Simulation summary

According to PBEsol, Ba2BeN2 (I4/mmm) (-0.75% uniaxial strain along [100]) has a theoretical E$_{gap}$ of 0.66 eV.
At the LDA (VWN) level, ordered AuAlS$_{0.5}$Se$_{1.5}$ (C2) shows a theoretical E$_{gap}$ of 1.73 eV.
Experiment gives MgWO4 (P2/c) an optical gap of 4.17 eV (at an unstated temperature, by ultraviolet–visible spectroscopy, on a sample made by solid-state reaction). At the PBEsol level, wolframite-type MgWO4 (P2/c) shows a theoretical E$_{gap}$ of 3.37 eV.
At the LC-ωPBE level, AgHS (Aem2) shows a theoretical E$_{gap}$ of 7.96 eV.
At the r2SCAN level, barium hafnium sulfide (BaHfS$_{3}$) (R-3c) shows a theoretical E$_{gap}$ of 1.51 eV.
At the DSH level, ordered Hf$_{0.5}$Zr$_{0.5}$Si$_{0.5}$Ge$_{0.5}$O$_{4}$ (I-4m2) shows a theoretical E$_{gap}$ of 8.18 eV.
According to WC, NbNiGe (P4/nmm) has a theoretical E$_{gap}$ of 0.00 eV.
According to PBEsol, HfPtSi (F-43m) has a theoretical E$_{gap}$ of 1.33 eV.
At the r2SCAN level, Sn2Si3 (Imm2) (at 6 GPa) shows a theoretical E$_{gap}$ of 0.00 eV.
At the B1WC level, ordered In$_{0.25}$Al$_{0.25}$Ga$_{0.5}$Te$_{0.25}$Se$_{0.75}$ (Cm) ((100) plane strained biaxially by -0.8%) shows a theoretical E$_{gap}$ of 1.58 eV.
Measurements on unstrained Au (phase not stated) find a band gap of 0 eV (a metal, no gap). At the HSE06 level, 2H-gold (+0.5% uniaxial strain parallel to [11-20]) shows a theoretical E$_{gap}$ of 0.00 eV.
According to HISS, Cd$_{2}$AsI (I-42d) has a theoretical E$_{gap}$ of 1.83 eV.
At the vdW-DF-cx level, Ca4BiSe2I (I4/mmm) shows a theoretical E$_{gap}$ of 1.03 eV.
At the PBEsol level, CaZnGe (F-43m) shows a theoretical E$_{gap}$ of 0.00 eV.
In experiments on SrTiO3 (Pm-3m), the band gap is 3.2 eV (bulk). According to PBEsol, tausonite (strontium titanate) has a theoretical E$_{gap}$ of 1.85 eV.
According to r2SCAN+SOC, LaCuS$_{2}$ (P3m1) (applied [0001]–[1-100] shear of +2.25%) has a theoretical E$_{gap}$ of 1.74 eV.
According to r2SCAN+rVV10, Ge$_{2}$ScSbSe$_{5}$ (R3m) (remark: doubtful: the gap is so narrow that the bands may be crossed or inverted) has a theoretical E$_{gap}$ of 0.10 eV.
At the HSE06 level, Ga$_{3}$SbN$_{3}$As (P3m1) shows a theoretical E$_{gap}$ of 0.00 eV.
At the r2SCAN+SOC level, AgCd$_{2}$InSe$_{4}$ (I-42m) shows a theoretical E$_{gap}$ of 0.61 eV.
At the sX-LDA level, ScHf$_{3}$Zr$_{2}$ (P-62m) shows a theoretical E$_{gap}$ of 0.00 eV.
At the mBJ level, α-sodium azide shows a theoretical E$_{gap}$ of 5.41 eV.
According to HSE06, ordered Hf$_{0.5}$Ti$_{2.5}$MoGa$_{2}$ (C2/m) ((001) plane strained biaxially by +1.6%) has a theoretical E$_{gap}$ of 0.00 eV.
According to OFR2, NbPt3 (P63/mmc) has a theoretical E$_{gap}$ of 0.00 eV.
According to r2SCAN+rVV10, BaAu2GaGe (F222) has a theoretical E$_{gap}$ of 0.00 eV.
At the HSE06+D3(BJ) level, YAuSTe (R-3m) shows a theoretical E$_{gap}$ of 0.56 eV.
Experiment gives unstrained SiC (8H, P63mc) a band gap of 2.86 eV (indirect, exciton gap). According to r2SCAN0, 8H-silicon carbide (P6$_{3}$mc) (+3% uniaxial strain parallel to [1-100]) has a theoretical E$_{gap}$ of 3.41 eV.
At the HSE06 level, ZnHg$_{5}$S$_{2}$Te$_{4}$ (P3m1) shows a theoretical E$_{gap}$ of 0.00 eV.
At the RS-DDH level, strontium hexafluorotitanate (SrTiF$_{6}$) (R-3m) shows a theoretical E$_{gap}$ of 8.99 eV.
According to B1WC, BiSbSTeSe (Cm) ((100) plane strained biaxially by +2%) has a theoretical E$_{gap}$ of 0.68 eV.
According to HSE06, ordered Hg$_{0.75}$Zn$_{0.25}$Se$_{0.5}$Te$_{0.5}$ (Amm2) (in the Cd$_{3}$ZnSe$_{2}$Te$_{2}$ lattice) has a theoretical E$_{gap}$ of 0.24 eV.
At the rSCAN level, RbKCd2As2 (P-3m1) shows a theoretical E$_{gap}$ of 0.15 eV.
According to RS-DDH, YAgSn$_{2}$S$_{4}$ (P2/m) has a theoretical E$_{gap}$ of 1.03 eV.